First-principles data

In the lab, MnSO4 (Cmcm) shows a volume of 12.09 Å³/atom (diffraction). MnSO4 (space group #62) was studied in r2SCAN+U, where its volume equals 12.4 Å³ per atom.
Cu2In2O5 (space group P2/c) was studied in r2SCAN+U, where its magnetic moment per atom equals 0.00 μB/atom.
C8H8Br2CoN2S2 (space group #15) was studied in r2SCAN+rVV10, where its C 2p electron count per atom (filled states) equals 2.6, its occupied C 2p band centre relative to the VBM equals -5.51 eV, its S 3p electron count per atom (filled states) equals 4.3, its occupied S 3p band centre relative to the VBM equals -2.62 eV, its Br 4p electron count per atom (filled states) equals 5.6 and its occupied Br 4p band centre relative to the VBM equals -2.16 eV.
Y2Ru5SnSi2 (space group #127) was studied in r2SCAN, where its bulk modulus B equals 179 GPa.
Mg4Pd2In5 (space group #10) was studied in r2SCAN, where its plasma frequency ωp equals 5.90 eV, its root-mean-square Fermi velocity equals 9.10 ×10⁵ m/s, its ρ·λ equals 13.8 ×10⁻¹⁶ Ω m², its minimum plasma energy ħω_p equals 4.96 eV, its largest intraband plasma frequency equals 6.67 eV and its ρλ along the most favorable axis equals 11.2 ×10⁻¹⁶ Ω m².
NaLa(SO4)2·H2O (space group #152) was studied in r2SCAN with spin–orbit coupling, where its spin splitting ΔEVB equals 2 meV and its conduction band spin-splitting energy equals 10 meV.
Within r2SCAN, Hf3Cu2Zn3 (space group #189) is found to have a NN Cu–Zn separation of 2.57 angstrom and a NN Hf–Cu separation of 2.69 angstrom.
Pd3InO6 (space group #65) was studied in r2SCAN, where its optical reflectivity R at 450 nm equals 38 %, its optical reflectivity R at 550 nm equals 41 %, its optical reflectivity R at 633 nm equals 38 % and its optical reflectivity R at 650 nm equals 38 %.
LiCl2 (space group #2) was studied in r2SCAN+rVV10, where its E_form equals -1.45 eV/atom.
Within r2SCAN, hollandite-type KCr4O8 is found to have an avg. spin mag. moment per Cr (own + induced) of 2.25 Bohr magnetons.
Within r2SCAN, Mn5SiB2 (space group #140) is found to have a Mn 3d partial density of states at the Fermi level per eV per Mn atom of 0.72, a Si 3p partial density of states at the Fermi level per eV per Si atom of 0.15 and a B 2p partial density of states at the Fermi level per eV per B atom of 0.089.
Within r2SCAN shifted to the HSE06 gap with spin–orbit coupling, K3Bi2ScSe6 (space group #12) is found to have a calculated absorption onset relative to the band gap of 0.25 eV, an E_onset (direct absorption, α = 10/μm) of 2.09 eV, a 589 nm absorption coefficient due to k-conserving transitions of 13 per μm and an ideal solar cell efficiency η (thickness L = 0.5 μm, direct absorption) of 20.8 %.